Calculated properties

Crystal; Symmetry; System; Functional; Remark; Result; experiment
Mg4Cd2TeSe5; P1, No. 1; uniaxial strain ε = -1% along [001]; r²SCAN; -; average volume per atom 28.1 Å3/atom; -
YAgNi; Imma, No. 74; -; HSE06; doubtful: it relaxed to a cell whose proportions differ from the given one's by over 8%; lowest q = 0 optical phonon frequency ν_opt (minus sign if imaginary) -69.23 cm^-1; -
La2YO3; P-3m1, No. 164; biaxially strained by +2.4% in the (0001) plane, cell otherwise fixed; HSE06; -; calculated Eg 0.00 eV; -
Fe6AlGaSi4; I4/mmm, No. 139; -; TPSS; -; near-Fermi-level density of states (DOS, window half-width ≈ 0.4 eV) 0.616 states/eV per atom; -
SnGeSi; P3m1; -; vdW-DF3-opt2; -; average volume per atom 26.0 Å3/atom; -
Ca4NBiTe; Cmcm, No. 63; -; r²SCAN; without LO-TO splitting; ω_max(Γ) 447 cm^-1; -
MnPd2Cu; Fm-3m, No. 225; -; HSE06; -; magnetic moment 1.21 Bohr magnetons per atom; -
AgGaGeSeS3; P1, No. 1; -; PBEsol; -; me* 0.23 m_e; -
HfZrV2Ge2; P4mm; -; MS2; -; near-Fermi-level density of states (DOS, window half-width ≈ 0.4 eV) 0.477 states/eV per atom; -
AlTe; R-3m; -; LDA+SOC; -; calculated Eg 0.84 eV; -
alpha-V2O5; -; +3% (100) biaxial strain; LDA; doubtful: it relaxed to a cell whose proportions differ from the given one's by over 8%; "E(ε) − E(0) 10.35 meV atom⁻¹; direction-averaged in-plane stress σip (positive for tension) 4.358 GPa"; -
V2Mo2SSe7; P3m1, No. 156; -; rVV10; -; calculated Eg 0.00 eV; -
AgCd2InS4; I-42m; -1.5% biaxial strain in the (001) plane; r²SCAN; -; "lattice parameter a 5.804 Å; unit-cell parameter c 11.78 Å; density 4.818 g/cc; mean nearest-neighbor separation 2.500 Å; shortest Cd nearest-neighbour distance 2.540 Å; longest Cd bond length in the first coordination shell 2.540 Å"; -
Ti2PdAu; Fm-3m, No. 225; -; LDA (VWN); -; "near-Fermi-level density of states (DOS, window half-width ≈ 0.2 eV) 1.666 states/eV per atom; average Fermi velocity 2.709 10⁵ m/s"; -
Ba2YS3; P-3m1, No. 164; -; HSE06; -; calculated Eg 0.00 eV; -
Cd4SbAsBr2; I-4; -; r²SCAN; -; average volume per atom 33.1 Å3/atom; -
RaAg2Cl6; Immm; -; HSE06; doubtful: it relaxed to a cell whose proportions differ from the given one's by over 8%; calculated Eg 0.00 eV; -
YZrGe; P4/nmm, No. 129; -; r²SCAN; without LO-TO splitting; ω_max(Γ) 242 cm^-1; -
HfZr3Cl8; R3m; -; optB88-vdW; -; enthalpy of formation -1.90 eV per atom; -
KLiO; P4/nmm, No. 129; -; HSE06+BSE; -; "exciton binding energy (lowest direct state) 0.775 eV; lowest bright exciton energy 4.146 eV; real part of the complex refractive index at 589 nm with excitonic effects 1.844"; -
ZrO2; C2/m, No. 12; -; PBEsol; -; static dielectric constant 16.5; ZrO2 (phase not stated): static permittivity 25 (approximate value)
Sr2AgCuS4; C2/m, No. 12; -; r²SCAN; -; average volume per atom 24.0 Å3/atom; -
HgCdZn2Se4; Pmm2; -; PBEsol; without LO-TO splitting; ω_max(Γ) 214 cm^-1; -
CsK2Cl3; P-3m1, No. 164; -; HSE06; without LO-TO splitting; ω_max(Γ) 172 cm^-1; -
clinosafflorite (CoAs2); -; uniaxial strain ε = -0.5% along [010]; PET-OMat-S (machine-learned potential); -; "lattice thermal conductivity (κxx + κyy + κzz)/3 at room temperature 19.58 W/(m·K); isotopically pure lattice thermal conductivity κ_pure at room temperature, averaged over x, y and z 19.58 W/(m·K)"; unstrained CoAs2 (P21/c): thermal conductivity 11.7 W/(m K) (polycrystal, 300 K, total thermal conductivity)
AlSiTe3; C2/m, No. 12; +1% (001) biaxial strain; r2SCAN+rVV10; without LO-TO splitting; ω_max(Γ) 501 cm^-1; -
W2RuAl; I4/mmm; -; PBEsol; -; "near-Fermi-level density of states (DOS, window half-width ≈ 0.2 eV) 0.734 states/eV per atom; average Fermi velocity 4.373 10⁵ m/s; ħω_p (directional average) 5.658 eV; ħω_p,ab 6.060 eV; ωp ∥ c 4.752 eV; direction-averaged resistivity scaling figure of merit (ρ0λ) 8.736 10⁻¹⁶ Ω m²"; -
Cu2HgGeS3Te; Cm, No. 8; -; r2SCAN+D3(BJ); -; calculated Eg 0.25 eV; -
CsRbLi2Zn2S4; C2, No. 5; -; PBEsol; -; "polycrystalline P-wave velocity 3.923 km/s; aggregate shear-wave velocity VS 2.021 km/s; elastic Debye temperature θD 239.4 K"; -
MgHg2Te3; Imm2, No. 44; pressurized to 6 GPa; evGW0@r2SCAN; -; calculated minimum vertical band gap 1.568 eV; -
Sc2LiCuO4; R-3m, No. 166; superlattice with 1/1 periodicity; revTPSS; -; calculated Eg 2.34 eV; -
BaAuO2; P63/mmc, No. 194; [0001], [11-20] shear strain component = +3.38%; HISS; -; "near-Fermi-level density of states (DOS, window half-width ≈ 0.2 eV) 1.444 states/eV per atom; E(ε) − E(0) 0.708 meV atom⁻¹; tangential stress 0.290 GPa"; -